Compound	Symmetry	System	Functional	Remark	Result	experiment
CaFeOS	P21	+2.4% biaxial strain in the (100) plane, other dimensions held	HISS	-	calculated electronic band gap 3.91 eV	unstrained CaFeOS (polar hexagonal layered, CaZnOS type, P63mc): band gap 1.43 eV (powder, diffuse reflectance UV-visible spectroscopy)
rhombohedral BeCd2ZnS4	R3m	-	SOGGA	-	harmonic mean of the directional hole effective masses 0.437 m_0	-
monoclinic MnRuBi4	P2/m	-	GGA-PBEsol	not the ground state	polycrystalline longitudinal sound velocity 3.284 km s⁻¹; vt (polycrystal) 1.830 km s⁻¹; Debye temperature derived from elastic moduli 210.9 K	-
CdZnHg2STe3	Amm2	-1.6% biaxial strain in the (001) plane	r²SCAN	-	strain energy 2.392 meV per atom; average in-plane stress (σxx + σyy)/2 (tensile > 0) -0.779 GPa	-
hexagonal ordered W0.25Mo0.75S2	P-6m2	+2.25% shear strain between [1-100] and [0001]	r2SCAN+D3(BJ)	-	calculated electronic band gap 0.99 eV	-
tetragonal TaNi	P4/mmm	-	r²SCAN	-	lowest ω_opt(Γ) (< 0 if imaginary) 173.8 1/cm	-
tetragonal LuGa2Ge2	I4/mmm	-	HISS	-	N(E) within ~0.2 eV of EF 0.308 states/eV per atom	-
MgScCo2Ni2	Imm2	-	r²SCAN	-	average nearest-neighbor distance around Co (CN = 6) 2.406 Å	-